When RuAl$_{7}$ (#65) is calculated with HSE06, the atomic volume is 15.1 Å³ per atom.
We ran MS0 on Sr$_{2}$ScAgF$_{8}$ (#139) and found that its atomic volume is 14.7 Å³ per atom.
When Ir$_{2}$Mg$_{3}$ (#164) is calculated with PET-OMat-S (machine-learned potential), the atomic volume is 18.4 Å³ per atom.
We ran r2SCAN on MgSnO3 (Cmcm) and found that its atomic volume is 10.8 Å³ per atom.
When Mo$_{5}$Ru$_{3}$ (#65) is calculated with SCAN+rVV10, the atomic volume is 14.8 Å³ per atom.
We ran MACE-MPA-0+D3(BJ) (machine-learned potential) on SnPb$_{5}$SiO$_{8}$ (#44) and found that its atomic volume is 19.9 Å³ per atom.
We ran HSE06 on ZrNb$_{2}$W$_{3}$ (#123) and found that its atomic volume is 17.3 Å³ per atom.
We ran optB88-vdW on Ti$_{2}$PdPtGe$_{2}$ (#115) and found that its atomic volume is 17.8 Å³ per atom.
When CaCdBr$_{2}$ (#166) is calculated with LDA, the atomic volume is 32.2 Å³ per atom.
We ran PBEsol on Ti$_{6}$HfNb$_{2}$In$_{3}$ (#65) (-2.4% biaxial strain in the (001) plane) and found that its atomic volume is 17.8 Å³ per atom.
When CdIn$_{2}$PbAs$_{4}$ (#121) is calculated with SG4, the atomic volume is 28.8 Å³ per atom.
We ran r2SCAN on Fe$_{4}$Ir (#87) (+2% uniaxial strain along [110]) and found that its atomic volume is 12.5 Å³ per atom.
We ran PET-OMat-S (machine-learned potential) on Sr$_{2}$Au$_{3}$Ga (#25) and found that its atomic volume is 25.9 Å³ per atom.
When AlB$_{3}$P$_{2}$As$_{2}$ (#156) (-1% biaxial strain in the (0001) plane) is calculated with PBEsol, the atomic volume is 14.2 Å³ per atom.
When SrMgHfPt$_{2}$ (#119) is calculated with HSE06, the atomic volume is 22.6 Å³ per atom.
When Sc$_{2}$HfIn (#123) is calculated with LDA, the atomic volume is 21.1 Å³ per atom.
When TiPd (#129) is calculated with revTPSS, the atomic volume is 15.4 Å³ per atom. When TiPd (Pm-3m) is measured, the volume is 16.08 Å³/atom (diffraction).
We ran PBEsol on Pt$_{3}$Pd (#139) (+3% biaxial strain in the (001) plane) and found that its atomic volume is 15.1 Å³ per atom.
We ran r2SCAN on AuIrSe$_{2}$ (#166) and found that its atomic volume is 22.3 Å³ per atom.
When full-Heusler CrCo$_{2}$Al (-1% biaxial strain in the (001) plane) is calculated with optB88-vdW, the atomic volume is 11.4 Å³ per atom.
We ran vdW-DF2 on BaNi$_{3}$Ag$_{2}$ (#191) and found that its atomic volume is 20.4 Å³ per atom.
We ran MACE-MPA-0 (machine-learned potential) on L21 MnCo$_{2}$Al and found that its atomic volume is 11.7 Å³ per atom.
When Ti$_{2}$PtAl$_{5}$ (#65) is calculated with PBEsol, the atomic volume is 15.1 Å³ per atom.
When orthorhombic tridymite (SiO$_{2}$) (#20) (-2% biaxial strain in the (100) plane) is calculated with PET-OMAD-S+D3(BJ) (machine-learned potential), the atomic volume is 13.7 Å³ per atom. Measurements on unstrained SiO2 (C2221) find a volume of 15.08 Å³/atom (diffraction).